First-principles data

[DFT-r2SCAN] UPdAs in P63/mmc (remark: the crystal is unstable): energy release (−ΔE) for reaction with water ice = 2.24 eV per molecule
[DFT-HSE06] TcCaO3 in Pnma: V/N = 12 A^3/atom [experimental value: volume 11.53 Å³/atom (4 K, diffraction)]